LaGdO2 in R-3m, (0001) surface by r²SCAN -> surface energy 1.14 J/m²
IrMnZr in No. 74 by r²SCAN -> density 11.48 g/cm³, energy above competing phases -38 meV/atom, cohesive energy 6.04 eV/atom, states at Fermi level 0.63 per eV per atom
(101) RuSb surface in No. 62 by GGA-PBEsol -> work function 4.68 eV
(10-12) Sc4SbS3 surface in No. 194 by r2SCAN+rVV10 -> work function 3.69 eV
Bi4Te3S3 in R3m, start: r²SCAN by GW (G0W0 from r2SCAN) -> theoretical band gap 0.78 eV [observed: Bi2Te1.5S1.5 (alloy, R-3m): band gap = 0.2 eV (ARPES at 10-80 K)]
(0001) Ag2Pt3 surface in No. 166 by RPBE -> adsorption energy of H by RPBE 0.27 eV, adsorption energy of CO by RPBE 0.00 eV, adsorption energy of H less that of CO by RPBE 0.27 eV
Ba2La3Si7 in Cmcm, dilute P solute by r²SCAN -> heat of solution of P -1.40 eV, heat of solution of P at saturation 0.98 eV, change of volume by one atom of P -3.6 Å³, excess of the heat at saturation over that from the element 2.38 eV
MgFe2O4 in Imma by HSE06 -> theoretical least direct gap 3.14 eV, density 4.55 g/cm³, energy above competing phases -30 meV/atom [observed: MgFe2O4 (spinel, Fd-3m): density = 4.52 g/cm³ (X-ray density)]
(100) SnCdCu2Se2S2 surface in No. 5 by r2SCAN+rVV10 (remark: may be polar) -> surface energy 0.98 J/m²
(01-11) SnAlSrH surface in No. 156 by r2SCAN+rVV10 (remark: may be polar) -> surface energy 1.00 J/m²
Cu3Y2 in No. 64 by r²SCAN -> net moment 0.00 μB per atom
Ru3P2 in P-3m1 by r²SCAN -> net moment 0.00 μB per atom